Calculated properties

ordered Hf0.75Zr0.25C in Pmmm
functional: HSE06
DOS near E_F (about ±0.2 eV): 0.091 states/eV per atom

BaPdCdGa in R3m, uniaxially strained by -2% along [0001]
functional: vdW-DF3-opt2
DOS near E_F (about ±0.2 eV): 0.643 states/eV per atom
⟨v_F⟩: 4.485 10⁵ m/s

IrAg7 in Fm-3m, +3% equibiaxial strain in (001), other strain components zero
functional: PBEsol
DOS near E_F (about ±0.2 eV): 0.416 states/eV per atom
energy relative to the unstrained structure: 24.73 meV per atom
⟨σ_∥⟩ (tension positive): 7.457 GPa

L21 TiCu2Al, +1.6% equibiaxial strain in (001), other strain components zero
functional: MS0
DOS near E_F (about ±0.2 eV): 0.407 states/eV per atom
⟨v_F⟩: 5.247 10⁵ m/s
energy relative to the unstrained structure: 4.398 meV per atom
⟨σ_∥⟩ (tension positive): 3.713 GPa

Ti2ZrS3Se3 in P3m1, under 2 GPa
functional: optB88-vdW
DOS near E_F (about ±0.2 eV): 0.212 states/eV per atom

CaPdGe in P6_3/mmc
functional: HSE06
DOS near E_F (about ±0.2 eV): 0.403 states/eV per atom

InGeGaTe3 in I4mm
functional: r2SCAN+SOC
remark: doubtful: the average over energy may be far from the value at the Fermi level itself, and can even change the other way
DOS near E_F (about ±0.2 eV): 0.339 states/eV per atom

LaAgZnIn in F-43m
functional: WC
DOS near E_F (about ±0.2 eV): 0.411 states/eV per atom
⟨v_F⟩: 7.620 10⁵ m/s

TaW in Cmmm
functional: LDA
DOS near E_F (about ±0.2 eV): 0.682 states/eV per atom
⟨v_F⟩: 7.053 10⁵ m/s
direction-averaged Drude plasma frequency: 8.210 eV
product of resistivity and electron mean free path, averaged over directions: 6.309 10⁻¹⁶ Ω m²

BaGa2Ge2 in I4/mmm
functional: LDA
DOS near E_F (about ±0.2 eV): 0.367 states/eV per atom

TiTaWRh in F-43m
functional: MVS
remark: doubtful
DOS near E_F (about ±0.2 eV): 0.315 states/eV per atom

ZrNbRe2 in P4/mmm, under +3.38% shear between [100] and [001]
functional: mBEEF
DOS near E_F (about ±0.2 eV): 0.564 states/eV per atom
⟨v_F⟩: 5.593 10⁵ m/s
energy relative to the unstrained structure: 5.728 meV per atom
shear stress: 3.358 GPa

ScZr5 in P-62m
functional: r2SCAN
DOS near E_F (about ±0.2 eV): 0.681 states/eV per atom

TaVWRu in P4mm, uniaxial [110] strain of -4.5%, laterally clamped
functional: HSE06
DOS near E_F (about ±0.2 eV): 0.283 states/eV per atom
⟨v_F⟩: 4.645 10⁵ m/s
energy relative to the unstrained structure: 44.40 meV per atom
applied uniaxial stress (σ > 0 for tension): -21.56 GPa

VCrIr3Co3 in P-6m2
functional: optB88-vdW
remark: doubtful
DOS near E_F (about ±0.2 eV): 0.853 states/eV per atom
spin polarization near E_F: -7.15 %
maximum local spin moment: 1.301 μ_B

CaPdTe in P-6m2, in the unit cell of SrPdTe
functional: rev-vdW-DF2
DOS near E_F (about ±0.2 eV): 0.239 states/eV per atom
⟨v_F⟩: 4.021 10⁵ m/s

Y2PtAu in Amm2
functional: r2SCAN
DOS near E_F (about ±0.2 eV): 0.608 states/eV per atom
⟨v_F⟩: 4.594 10⁵ m/s
direction-averaged Drude plasma frequency: 4.226 eV
product of resistivity and electron mean free path, averaged over directions: 15.80 10⁻¹⁶ Ω m²

Mn6SiGe2 in P-62m
functional: HSE06
DOS near E_F (about ±0.2 eV): 0.332 states/eV per atom
spin polarization near E_F: -18.64 %
maximum local spin moment: 4.166 μ_B

LaPtGe3 in I4mm, uniaxial [001] strain of +3%, laterally clamped
functional: HSE12s
DOS near E_F (about ±0.2 eV): 0.191 states/eV per atom
energy relative to the unstrained structure: 8.855 meV per atom
applied uniaxial stress (σ > 0 for tension): 4.542 GPa

Nb2CrRu in Fm-3m
functional: HSE06
DOS near E_F (about ±0.2 eV): 0.273 states/eV per atom

Rh in P6_3/mmc, -1% equibiaxial strain in (0001)
functional: r2SCAN
DOS near E_F (about ±0.2 eV): 1.403 states/eV per atom
⟨v_F⟩: 4.419 10⁵ m/s
direction-averaged Drude plasma frequency: 8.527 eV
free-carrier plasma energy in the ab plane: 8.450 eV
Drude plasma frequency for light polarized along c: 8.679 eV
product of resistivity and electron mean free path, averaged over directions: 3.917 10⁻¹⁶ Ω m²
experiment: Rh (Fm-3m): product of resistivity and mean free path 4.5 10⁻¹⁶ Ω m² (film, by Fuchs' model, Fuchs-Sondheimer fit of resistivity against thickness); unstrained Rh (Fm-3m): plasma energy 5.19 eV (from infrared Drude fit, optical), plasma energy 4.16 eV (from infrared Drude fit, optical)

Ti3AuN in Pm-3m
functional: HISS
remark: doubtful: the cells may be in different spin or electronic states, so their differences needn't come from the stated change
DOS near E_F (about ±0.2 eV): 0.261 states/eV per atom
spin polarization near E_F: 24.14 %
maximum local spin moment: 0.474 μ_B

AuInTe4 in C2/m, -1.5% equibiaxial strain in (001)
functional: LDA
DOS near E_F (about ±0.2 eV): 0.499 states/eV per atom

Zr4GaSnN2 in P-6m2
functional: r2SCAN
DOS near E_F (about ±0.2 eV): 0.432 states/eV per atom